Within r2SCAN+U, Li3Ti2O5 in Cm (remark: the magnetic order is undecided) is found to have a magnetization M of 0.00 μ_B/atom.

Hf2VW3 in R-3m was studied in GGA-PBE, where its ρ_calc equals 14.87 g/cm³, its energy above the lowest-energy combination of other phases equals -34 meV per atom, its cohesive energy Ec equals 7.39 eV per atom and its electronic density of states at the Fermi level N(EF) equals 0.51 per eV per atom.

Within r²SCAN, Pd2As2Se3 in Pmn2_1 is found to have a ρ_calc of 5.59 g/cm³ and a cohesive energy Ec of 3.36 eV per atom.

K2NiBr6 in P4/mnc was studied in DD-r2SCANH with spin-orbit coupling, where its smallest vertical gap relative to the band gap Eg, both from DD-r2SCANH equals 0.08 eV.

EuTcH8 in Amm2 was studied in r²SCAN, where its atomic volume equals 8.9 Å³ per atom.

Within r2SCAN+U, Fe4SiO5(PO4)F in Cc is found to have a heat of formation of -2.20 eV per atom.

Within r2SCAN+rVV10, RbGd3O4F2 in P-3m1 is found to have a ρ_calc of 7.11 g/cm³, an energy above the lowest-energy combination of other phases of 141 meV per atom and a cohesive energy Ec of 6.26 eV per atom.

In experiments on NaH (NaCl, Fm-3m), the bulk modulus is 19 GPa. sodium hydride in F-43m was studied in r²SCAN, where its bulk modulus B0 equals 18 GPa.

Within r²SCAN, MgTi4N2 in R3m is found to have a magnetization M of 0.00 μ_B/atom.

Within HSE, Cs2HBr in R-3m is found to have a calculated band gap of 4.07 eV.

CaCoGe in Pnma (transition: Néel) was studied in r2SCAN disordered spins, mean field, where its Néel temperature in the mean-field approximation from disordered local moments equals 348 K.

Within PBE linear response, Co2TiSi in Fm-3m (transition: Curie) is found to have a linear-response Curie–Weiss temperature ΘCW of 696 K and a magnon bandwidth from linear-response theory of 914 meV.

As measured, Bi2Ir2O7 (Fd-3m) has a band gap of 0 eV (a metal, no gap). pyrochlore bismuth iridate was studied in r²SCAN, where its calculated band gap equals 0.00 eV.

Ca2ZrTiO6 in R3 was studied in r²SCAN, where its atomic volume equals 12.9 Å³ per atom.

Within r2SCAN+rVV10, RbNi4O8 in C2/m is found to have an atomic volume of 13.9 Å³ per atom.

Tl3(NO3)Br2 in Amm2 was studied in r2SCAN+rVV10, where its calculated band gap equals 1.92 eV.

Within r2SCAN+U, CdCoF6 in R-3 is found to have an energy required to liberate one F2 molecule of 0.57 eV per molecule and a mass of F2 liberated in step 1 per unit mass of starting material of 6.7 %.

Within r2SCAN+rVV10, orthorhombic arsenic is found to have a magnetization M of 0.00 μ_B/atom.

Measurements on Ag2PtBr6 (phase not stated) find a formation enthalpy of -398 kJ/mol (single crystal, 298 K). Ag2PtBr6 in R-3 was studied in r2SCAN+rVV10, where its heat of formation equals -0.41 eV per atom.

HgFeF3 in C2/m was studied in r2SCAN+U, where its heat of formation equals -1.70 eV per atom.

Within r²SCAN, YRuO4 in P2/c is found to have a largest atom-resolved magnetic moment of 1.34 μB, a magnetic polarization J of 0.00 T and an energetic preference for ferromagnetism over the lowest-lying alternative ordering of -159.2 meV per magnetic atom.

Within r²SCAN, CoZnGe in Cmce is found to have a magnetization M of 0.00 μ_B/atom.

Er5Ga3 in P6_3/mcm was studied in r²SCAN (remark: 4f moments left out), where its magnetization M equals 0.10 μ_B/atom.

Within r²SCAN, Ti3V2Sn3 in P63/mcm is found to have a heat of formation of -0.29 eV per atom.

Within r2SCAN+U, Fe3IrF12 in R-3c is found to have a ρ_calc of 4.91 g/cm³ and an energy above the lowest-energy combination of other phases of 8 meV per atom.

Within r²SCAN, LaPt2Si2 in I4/mmm is found to have a rigidity modulus of 51 GPa and a Young's modulus of 137 GPa.

When NaCuZrS3 (Cmcm) is measured, the band gap is 1.4 eV (powder, diffuse reflectance). NaCuZrS3 in Cmcm was studied in HSE, where its calculated band gap equals 1.40 eV.

Within r²SCAN, SmMo6Se8 in R-3 is found to have a ρ_calc of 7.22 g/cm³, an energy above the lowest-energy combination of other phases of 0 meV per atom and an electronic density of states at the Fermi level N(EF) of 0.53 per eV per atom.

Within r2SCAN+U, TlCuTiF7 in P-1 is found to have a largest atom-resolved magnetic moment of 0.71 μB, a magnetic polarization J of 0.00 T and an energetic preference for ferromagnetism over the lowest-lying alternative ordering of -132 meV per magnetic atom.

LiNi2N in P4/mmm was studied in r²SCAN, where its ρ_calc equals 4.33 g/cm³, its energy above the lowest-energy combination of other phases equals 92 meV per atom, its cohesive energy Ec equals 4.05 eV per atom and its electronic density of states at the Fermi level N(EF) equals 0.39 per eV per atom.

P2S6Br2 in C2 was studied in r2SCAN+D4, where its magnetization M equals 0.00 μ_B/atom.

Co2TeSe3 in P2_1 was studied in r²SCAN, where its heat of formation equals -0.26 eV per atom.